Calculated properties

monoclinic ordered Ba0.5Ca0.5AgAs0.5P0.5 [C2/m] was studied in M05-2X, where its computed band gap equals 2.58 eV. Within r²SCAN+SOC, trigonal NaScCdF6 [P3] is found to have a formation energy of -3.38 eV/atom. Within DFT (r2SCAN), tetragonal ScPd5S [P4/mmm] is found to have a volume of 15.7 Å³/atom. Within r²SCAN+SOC, orthorhombic Ba2Mn2FeCoP4 [C222] is found to have a density of states within about 0.2 eV of the Fermi level of 0.675 states/eV per atom. Within DFT (r2SCAN), rhombohedral La2PTe [R-3m] is found to have a resistivity times mean free path, ρλ (in the basal plane) of 20.06 10⁻¹⁶ Ω m² and a resistivity times mean free path, ρλ (along c) of 37.87 10⁻¹⁶ Ω m². Within AM05, tetragonal ordered AgNiAs0.5P0.5 [P4mm] (remark: doubtful: it includes the strain energy of another functional's geometry) is found to have a formation energy of -0.13 eV/atom. rhombohedral ordered Mg0.2Cd0.4Zn0.4O [R3m] (under biaxial strain of +2% in the (10-10) plane) was studied in DFT (r2SCAN), where its energy relative to the unstrained cell equals 5.562 meV/atom and its mean in-plane stress, positive in tension equals 3.331 GPa. rhombohedral K3RbMgAs2 [R3m] was studied in DFT (r2SCAN), where its hole mass (harmonic mean over directions) equals 2.030 m_e. SrGe [P21/m] was studied in DFT (r2SCAN), where its volume equals 28.8 Å³/atom. In experiments on SrGe (Cmcm), the volume is 28.46 Å³/atom (diffraction). orthorhombic Hf2N2S [Immm] (-1.2% [010] uniaxial strain) was studied in DFT-LDA, where its energy relative to the unstrained cell equals 1.852 meV/atom and its uniaxial stress, positive in tension equals -3.039 GPa. Within DFT (r2SCAN), tetragonal Li2AgAsS4 [I-42m] (under biaxial strain of +1.5% in the (100) plane) is found to have an energy relative to the unstrained cell of 1.186 meV/atom and a mean in-plane stress, positive in tension of 0.615 GPa. Within vdW-DF3-opt2, cubic Sc3InO [Pm-3m] (remark: without LO-TO splitting) is found to have a highest zone-center phonon frequency of 467 cm-1. cubic Li2CuP [F-43m] was studied in DFT (PBEsol) (remark: without LO-TO splitting), where its highest zone-center phonon frequency equals 448 cm-1. Within PET-MAD-S 1.6 (machine-learned potential), chalcopyrite zinc silicon nitride (under biaxial strain of +1% in the (110) plane) is found to have an energy relative to the unstrained cell of 2.879 meV/atom and a mean in-plane stress, positive in tension of 4.322 GPa. Within DFT (PBEsol), monoclinic Ba2MgB2O6 [C2/m] is found to have a computed band gap of 4.85 eV. orthorhombic ZrTiPd [Cmcm] was studied in DFT (r2SCAN), where its mean distance from Ti to its 14 nearest neighbours equals 3.061 Å. huanzalaite (magnesium tungstate) was studied in HSE06+BSE, where its binding energy of the lowest direct exciton equals 1.078 eV, its energy of the lowest bright exciton equals 4.113 eV and its refractive index at 589 nm with excitons equals 2.191. Experimentally, it has a refractive index of 2.167 (at 1064 nm, greatest principal value, prisms). Within HISS, trigonal GaBNSb [P3m1] (under biaxial strain of +3.6% in the (0001) plane) is found to have a density of states within about 0.2 eV of the Fermi level of 0.086 states/eV per atom. Within hybrid DFT (HSE06), orthorhombic Li2SiSe3 [Imm2] (with the lattice vectors of Li2GeSe3) is found to have a computed band gap of 1.74 eV. Be3ZnSe3Te [Pm] was studied in WC, where its computed smallest direct gap equals 1.900 eV. Eu6STe5 [C2/m] was studied in DFT (r2SCAN), where its computed band gap equals 0.00 eV. Within TASK, tetragonal La5NaS8 [I-4] (remark: doubtful) is found to have a hole mass (harmonic mean over directions) of 0.755 m_e. Within LAK, rutile iridium oxide (-3% [001] uniaxial strain) is found to have a density of states within about 0.2 eV of the Fermi level of 0.517 states/eV per atom, an energy relative to the unstrained cell of 15.55 meV/atom and a uniaxial stress, positive in tension of -14.28 GPa. triclinic ordered In0.5Ga2.5N2As [P1] was studied in WC, where its density of states within about 0.4 eV of the Fermi level equals 0.046 states/eV per atom.